tetragonal Zr3HfO8 [I-42m, no. 121] | DFT (PBEsol) | lowest optical phonon at the zone centre (negative if imaginary) 83.94 cm⁻¹ | lattice thermal conductivity across the c axis at 300 K 4.030 W/(m K) | lattice thermal conductivity along the c axis at 300 K 3.198 W/(m K)
orthorhombic Ni5Sn [Cmmm, no. 65] | DFT (PBEsol) | lowest optical phonon at the zone centre (negative if imaginary) 138.8 cm⁻¹
tetragonal FeCoNi2 [P4/mmm, no. 123] | DFT (r2SCAN) | lowest optical phonon at the zone centre (negative if imaginary) 198.6 cm⁻¹
trigonal MoPt2Au2 [P-3m1, no. 164] | DFT (r2SCAN) | lowest optical phonon at the zone centre (negative if imaginary) 26.15 cm⁻¹
orthorhombic CaMgSeS [Amm2, no. 38], -1.2% [010] uniaxial strain | DFT (PBEsol) | lowest optical phonon at the zone centre (negative if imaginary) -86.38 cm⁻¹
rhombohedral TaNbMo2C3 [R3m, no. 160] | PET-MAD-S 1.6 (machine-learned potential) | lowest optical phonon at the zone centre (negative if imaginary) 78.77 cm⁻¹
orthorhombic CdB2O4 [Cccm, no. 66], -1.6% [100] uniaxial strain | DFT (r2SCAN) | lowest optical phonon at the zone centre (negative if imaginary) 47.25 cm⁻¹ | mean electronic relative permittivity 3.253 | long-wavelength refractive index (mean over directions) 1.804
trigonal W2MoGeC4 [P3m1, no. 156], biaxially strained by +0.5% in the (11-20) plane | PET-OMat-S (machine-learned potential) | lowest optical phonon at the zone centre (negative if imaginary) 46.35 cm⁻¹
Ag2H6N2IBr [Pm] | DFT (r2SCAN) | lowest optical phonon at the zone centre (negative if imaginary) 28.24 cm⁻¹ | mean electronic relative permittivity 3.606 | long-wavelength refractive index (mean over directions) 1.899
V3Mo3Pd2 [R32] | PET-OMat-S (machine-learned potential) | lowest optical phonon at the zone centre (negative if imaginary) 79.76 cm⁻¹
orthorhombic Ti2WMoS2Se6 [Pmm2, no. 25], biaxially strained by +1% in the (010) plane | rVV10 | lowest optical phonon at the zone centre (negative if imaginary) 19.59 cm⁻¹
orthorhombic Al4P2AsSb [Pmm2, no. 25], at 2 GPa | DFT (PBEsol) | lowest optical phonon at the zone centre (negative if imaginary) 63.79 cm⁻¹ | mean lattice thermal conductivity at 300 K 27.02 W/(m K) | mean lattice thermal conductivity at 300 K with a single isotope of each element 27.36 W/(m K)
orthorhombic Cu2GeSeTe2 [Cmc2_1, no. 36] | PET-OMat-S (machine-learned potential) | lowest optical phonon at the zone centre (negative if imaginary) 34.61 cm⁻¹ | mean lattice thermal conductivity at 300 K 3.296 W/(m K) | mean lattice thermal conductivity at 300 K with a single isotope of each element 3.340 W/(m K)
orthorhombic IrSiGe [Pmn2_1, no. 31] | DFT (PBEsol) | lowest optical phonon at the zone centre (negative if imaginary) 59.90 cm⁻¹
TiCr2 [Fd-3m], +2.25% shear strain between [001] and [110] | HSE12 | lowest optical phonon at the zone centre (negative if imaginary) 246.1 cm⁻¹
rhombohedral As2SSe2 [R-3m, no. 166] | PET-OMAD-S+D3(BJ) (machine-learned potential) | lowest optical phonon at the zone centre (negative if imaginary) 67.93 cm⁻¹
CaF2 [Pnnm] | DFT (PBEsol) | lowest optical phonon at the zone centre (negative if imaginary) 50.20 cm⁻¹ | mean lattice thermal conductivity at 300 K 8.268 W/(m K) | mean lattice thermal conductivity at 300 K with a single isotope of each element 8.296 W/(m K) [experimental value: CaF2 (Fm-3m): thermal conductivity = 9.7 W/(m K) (Kodak Irtran 3)]
orthorhombic PtCu2Al [Pmm2, no. 25] | PET-OMat-S (machine-learned potential) | lowest optical phonon at the zone centre (negative if imaginary) 99.09 cm⁻¹
cubic perovskite BaSiO3 | DFT-LDA | lowest optical phonon at the zone centre (negative if imaginary) 182.3 cm⁻¹ | mean electronic relative permittivity 4.567 | long-wavelength refractive index (mean over directions) 2.137 | birefringence (extraordinary less ordinary index) 0.000 [experimental value: BaSiO3 (P212121): refractive index = 1.67]
Hf2PbC [P63/mmc], +0.75% biaxial strain in the (0001) plane | PET-MAD-S 1.6 (machine-learned potential) | lowest optical phonon at the zone centre (negative if imaginary) 44.31 cm⁻¹
rhombohedral Ga4C3 [R-3m, no. 166], biaxially strained by +1.6% in the (0001) plane | DFT (PBEsol) | lowest optical phonon at the zone centre (negative if imaginary) 91.55 cm⁻¹
beta-HgS, +3% biaxial strain in (001), no Poisson relaxation | LDA+SOC | lowest optical phonon at the zone centre (negative if imaginary) 150.0 cm⁻¹
rhombohedral La4Ti3O12 [R-3, no. 148] | DFT (PBEsol) | lowest optical phonon at the zone centre (negative if imaginary) 83.41 cm⁻¹ | mean electronic relative permittivity 6.100 | long-wavelength refractive index (mean over directions) 2.470 | birefringence (extraordinary less ordinary index) -0.162
SnHfSiGeO7 [P1] | HSE03 | lowest optical phonon at the zone centre (negative if imaginary) 60.07 cm⁻¹
hexagonal WSi2 [P6_222, no. 180] | N12 | lowest optical phonon at the zone centre (negative if imaginary) 139.5 cm⁻¹
rhombohedral La2OCl [R-3m, no. 166] | MACE-MPA-0 (machine-learned potential) | lowest optical phonon at the zone centre (negative if imaginary) 83.71 cm⁻¹
WRu2Ni [I4/mmm] | DFT (r2SCAN) | lowest optical phonon at the zone centre (negative if imaginary) 129.3 cm⁻¹
monoclinic Hg3SSeTe [Cm, no. 8] | DFT-LDA | lowest optical phonon at the zone centre (negative if imaginary) 20.61 cm⁻¹
ScHAt2 [P63/mmc] | PET-MAD-S 1.6+D3(BJ) (machine-learned potential) | lowest optical phonon at the zone centre (negative if imaginary) 16.27 cm⁻¹
tetragonal LuTaO4 [I4_1/a, no. 88] | DFT (r2SCAN) | lowest optical phonon at the zone centre (negative if imaginary) 80.63 cm⁻¹ | mean electronic relative permittivity 4.370 | long-wavelength refractive index (mean over directions) 2.090 | birefringence (extraordinary less ordinary index) -0.059 [experimental value: LuTaO4 (M'-type fergusonite, P2/a, P2/c): electronic permittivity = 4.18 (ceramic, 300 K, infrared reflectivity fit)]
rhombohedral CdLaAg2 [R-3m, no. 166] | hybrid DFT (HSE06) | lowest optical phonon at the zone centre (negative if imaginary) 47.11 cm⁻¹
monoclinic AgInTe2O8 [C2/m, no. 12], biaxially strained by +1.5% in the (001) plane | hybrid DFT (HSE06) | lowest optical phonon at the zone centre (negative if imaginary) 34.14 cm⁻¹